Simulation summary

CsCl-type ScPt by DFT-PBEsol => volume per atom 17.4 Å³ per atom [lab value: volume = 17.45 Å³/atom (diffraction)]
W2MoGe3Si3 (I4mm), +1% equibiaxial strain in (001) by PET-MAD-S 1.6 (machine-learned potential) => volume per atom 14.4 Å³ per atom
HfZrTiN3 (hafnium zirconium titanium nitride) (P3m1), -1.5% equibiaxial strain in (0001) by DFT-PBEsol => volume per atom 10.7 Å³ per atom
TiMoCo (Ima2) by PET-OMat-S (machine-learned potential) => volume per atom 14.2 Å³ per atom
ZB InP, +2.4% equibiaxial strain in (110) by Vashishta (force field) => volume per atom 26.0 Å³ per atom [lab value: unstrained InP (F-43m): volume = 25.41 Å³/atom (diffraction)]
L10 FePd (P4/mmm), under an applied pressure of 1.5 GPa by AM05 => volume per atom 13.0 Å³ per atom
Ga3PAsSb (Imm2) by SevenNet-0 (machine-learned potential) => volume per atom 24.4 Å³ per atom
InGaSe2 (indium gallium selenide) (P-3m1), +2.4% equibiaxial strain in (0001) by DFT (LDA) => volume per atom 26.4 Å³ per atom
Ga2NP (R3m) by DFT-PBEsol => volume per atom 15.5 Å³ per atom
w-BN (P6_3mc), -0.75% equibiaxial strain in (0001) by DFT-PBE => volume per atom 5.9 Å³ per atom [lab value: unstrained BN (F-43m): volume = 5.91 Å³/atom (diffraction)]
intermetallic CuZr (Pm-3m), -1.5% equibiaxial strain in (111) by DFT (LDA) => volume per atom 16.0 Å³ per atom
HgCdS2 (mercury cadmium sulfide) (P4/mmm) by PET-MAD-S 1.6 (machine-learned potential) => volume per atom 20.7 Å³ per atom
intermetallic Mg2AgCd (Fm-3m) by SCAN => volume per atom 18.7 Å³ per atom
YGaAl2O6 (yttrium gallium aluminum oxide) (R32), R3 ordered phase, 75% dissimilar pairs by DFT-PBE => volume per atom 10.5 Å³ per atom
NbO (niobium oxide) (Pm-3m) by WC => volume per atom 12.3 Å³ per atom [lab value: volume = 12.44 Å³/atom (diffraction)]
Co4HfZrSi4 (cobalt hafnium zirconium silicide) (C2/m), uniaxially strained by -3% along [100] by SevenNet-0 (machine-learned potential) => volume per atom 13.4 Å³ per atom
Sn3SiS8 (R-3m) by PET-OMAD-S (machine-learned potential) => volume per atom 21.6 Å³ per atom
KAuTe5 (potassium gold telluride) (Ibam) by DFT (LDA) (remark: doubtful: it relaxed to a cell whose proportions differ from the given one's by over 8%) => volume per atom 31.7 Å³ per atom
Mn3SnC (Pm-3m) by DFT-PBEsol => volume per atom 11.3 Å³ per atom
CdHgSeTe (R3m) by DFT (LDA) => volume per atom 30.1 Å³ per atom
NaLaZr2O6 (Pmm2), at 3 GPa by DFT-PBE => volume per atom 14.0 Å³ per atom
Mn3ZnC (manganese zinc carbide) (Pm-3m), spin polarisation off by DFT-PBEsol => volume per atom 10.4 Å³ per atom
InGaAlSb3 (indium gallium aluminum antimonide) (P3m1) by DFT-PBEsol => volume per atom 30.8 Å³ per atom
Nb2MnB2 (niobium manganese boride) (P4/mbm) by MACE-MPA-0 (machine-learned potential) => volume per atom 11.4 Å³ per atom